Calculated properties

compound; space group; case; expt.; functional; remark; result
cubic K2TeCl6; Fm-3m; -; K2TeCl6 (phase not stated): highest zone-centre phonon = 301 cm⁻¹ (Raman-active A1g Te-Cl stretch, IR and Raman); r2SCAN; without LO-TO splitting; top optical phonon 300 cm-1
BaCr2O7Sb2; C2, monoclinic; -; -; PBE+U; -; volume 19 Å³/atom
Na4O4Sn; P-1, triclinic; -4.5% uniaxial strain parallel to [001]; -; PBEsol; -; "lattice constant a 5.949 Å; lattice constant b 5.950 Å; lattice constant c 8.449 Å; density 3.442 g/cm³; mean distance to the nearest neighbour 2.119 Å; shortest distance from Na to its first shell of neighbours 2.260 Å"
Janus SSeSn; P3m1, trigonal; -; -; r²SCAN+D3(BJ)-ATM; -; calculated smallest direct gap 1.785 eV
CMoTi; R3m, rhombohedral; -; -; PBE; doubtful: the cell is unstable against strain in DFT; "elastic constant C11 328.1 GPa; elastic constant C12 103.3 GPa; elastic constant C13 151.4 GPa; elastic constant C33 296.4 GPa; elastic constant C44 -38.15 GPa"
rock-salt IRb; -; P = 1 GPa; IRb (Fm-3m) at ambient pressure: volume = 49.47 Å³/atom (diffraction); MS2; -; volume 47 Å³/atom
MoReS4; P-6m2; at 0.5 GPa; -; r²SCAN+rVV10; -; density of states within about 0.2 eV of the Fermi level 0.536 states/eV per atom
L12 InPt3; Pm-3m, cubic; -; -; r2SCAN; -; energy of formation -0.4 eV/atom
Cu2O4SnZn; P-3m1, trigonal; -; -; r2SCAN; -; net moment 0.1 μB/atom
Al6HgZn; P4/mmm, tetragonal; -; -; r2SCAN; -; "lattice constant a 4.056 Å; lattice constant c 8.110 Å; density 5.325 g/cm³; mean distance to the nearest neighbour 2.812 Å; shortest distance from Zn to its first shell of neighbours 2.794 Å; longest distance from Zn to its first shell of neighbours 2.868 Å"
AuZn; P63/mmc, hexagonal; -; AuZn (Pm-3m): volume = 15.58 Å³/atom (diffraction); PBEsol; -; volume 18 Å³/atom
In2GaAlSe6; P-6m2; at 1.5 GPa; -; PW91; -; calculated band gap 0.0 eV
Co5Pd; P-3m1, trigonal; -2.4% uniaxial strain parallel to [1-100]; -; MACE-MPA-0 (machine-learned potential); -; "energy relative to the unstrained cell 4.899 meV/atom; uniaxial stress, positive in tension -5.435 GPa"
BiLiTe2; R-3m, rhombohedral; -; -; PBE; -; volume 30 Å³/atom
Co9Sn2Sr; P4/mbm, tetragonal; -; -; PBE; -; "lattice constant a 8.265 Å; lattice constant c 4.971 Å"
SrZrO2Se; P4/mmm; -; -; r²SCAN+D3(BJ); -; energy of formation -2.8 eV/atom
Fe3Mn2Si3; Ibam, orthorhombic; -; -; PBE; -; net moment 1.2 μB/atom
orthorhombic HNaO; -; -; HNaO (P21/m): volume = 10.98 Å³/atom (diffraction); LDA; -; volume 9 Å³/atom
CuAu-ordered GaInSb2; P-4m2, tetragonal; (001) plane strained biaxially by +1%; -; LDA; -; lowest optical phonon at the zone centre (negative if imaginary) 41.64 cm⁻¹
AlN5W4; I4/m, tetragonal; P = 3 GPa; -; vdW-DF2; -; calculated band gap 0.0 eV
Cd2SeTe; R3m, rhombohedral; -; -; PBE0; -; calculated smallest direct gap 1.725 eV
CGe2Si2Ta; P3m1, trigonal; P = 12 GPa; -; PBEsol; doubtful: the cells may differ in a second way, such as a distortion that only some of them made, so their differences needn't come from the stated change; volume 14 Å³/atom
CrHf3Mo2N6; P3m1, trigonal; -; -; PBEsol; not the ground state; volume 11 Å³/atom
PbSb2O6-type O6Sb2Sr; -; -; volume = 14.35 Å³/atom (294 K, diffraction); LDA; -; volume 14 Å³/atom
Ba2O6SnTi; P4/mmm, tetragonal; (110) in-plane biaxial strain of -3%, no out-of-plane cell relaxation; -; LDA; doubtful; energy relative to the unstrained cell 35.92 meV/atom
3R-Se2W; R3m, rhombohedral; -; Se2W (P63/mmc): bulk modulus = 72 GPa; GFN1-xTB (tight binding); -; bulk modulus 54 GPa
CuInO; Cmme, orthorhombic; -; -; LDA; -; "lattice constant a 5.868 Å; lattice constant b 8.543 Å; lattice constant c 3.853 Å; density 6.684 g/cm³; mean distance to the nearest neighbour 1.972 Å"
TiSnSe4; -; sheet, -0.75% biaxial strain in its plane; -; PET-OMat-S (machine-learned potential); -; "energy relative to the unstrained cell 0.980 meV/atom; mean in-plane stress, positive in tension -0.526 N/m"
Mg2CdGe3O6; Cm; -; -; rSCAN; doubtful; hole mass (harmonic mean over directions) 1.827 m_e
Ca2FeMoSb4; P-4m2, tetragonal; P = 6 GPa; -; PBE; -; "lattice constant a 4.159 Å; lattice constant c 10.36 Å; density 6.664 g/cm³; mean distance to the nearest neighbour 2.857 Å; mean distance from the Sb site to its first shell of neighbours 2.943 Å"
TiGeSi2O8; Immm; +2% biaxial strain in the (100) plane; -; LDA; -; calculated band gap 1.6 eV
orthorhombic B2Ru; -; -; a = 2.865 Å (neutron powder diffraction, on the paper's own axes), density = 7.567 g/cm³ (X-ray); r2SCAN; -; "lattice constant a 2.871 Å; lattice constant b 4.641 Å; lattice constant c 4.037 Å; density 7.576 g/cm³; mean distance to the nearest neighbour 1.934 Å; shortest distance from Ru to its first shell of neighbours 2.157 Å"